| Formula | Space group | System | Method | Remark | Result | measured |
|---|---|---|---|---|---|---|
| Fe-Co-Ni compound Fe2Co3Ni3 | Fmmm, orthorhombic | - | r2SCAN | - | calculated bandgap energy 0.00 eV | - |
| boron thiophosphate (BPS4) | I222, orthorhombic | (001) in-plane biaxial strain of +3.6% | LDA | - | calculated bandgap energy 1.84 eV | unstrained BPS4 (alloy, Ibam): band gap 3.3 eV (UV-vis-NIR spectroscopy) |
| Mg2ZnO3 | P-3m1 | -0.8% uniaxial strain along [0001] | rigid-ion Morse (force field) | - | volume per atom 9.3 Å³/atom | - |
| PbZnSSe | P4/mmm, tetragonal | - | SevenNet-l3i5 (machine-learned potential) | - | volume per atom 23.6 Å³/atom | - |
| MoSeTe | - | nanosheet, biaxial strain ε_∥ = -2.4% | LDA | - | calculated bandgap energy 1.29 eV | - |
| Cs2SnBr3I3 | R3m, rhombohedral | - | r2SCAN | - | lattice parameter a 8.168 angstrom; lattice constant c 19.65 angstrom; density ρ 4.409 g cm⁻³; mean nearest-neighbour distance 3.022 angstrom; shortest bond length from Br to its first coordination sphere 2.640 angstrom; longest Br bond length in the first coordination shell 2.640 angstrom | - |
| lanthanum yttrium lutetium oxide La2Y3LuO9 | Cm, monoclinic | (100) in-plane biaxial strain of -3% | r2SCAN | doubtful | hole effective mass (harmonic mean over directions) 4.099 m0 | - |
| tantalum vanadium nitride TaVN2 | Amm2, orthorhombic | - | MACE-MPA-0 (machine-learned potential) | - | bulk modulus K 298 GPa | - |
| Ge4SSe3 | Pm, monoclinic | - | PBE0 | - | calculated direct gap E_g,dir 2.284 eV | - |
| Sn2CGe | R3m, rhombohedral | - | SevenNet-0 (machine-learned potential) | doubtful: it relaxed to a cell whose proportions differ from the given one's by over 8% | bulk modulus K 68 GPa | - |
| magnesium indium aluminum oxide MgInAlO4 | R3m, rhombohedral | - | SevenNet-l3i5 (machine-learned potential) | - | bulk modulus K 151 GPa | - |
| calcium diazenide (CaN2) | I4/mmm, tetragonal | - | r2SCAN | - | DOS within ~0.2 eV of E_F 0.446 states/eV per atom; mean magnitude of the group velocity on the Fermi surface 5.444 10⁵ m/s | - |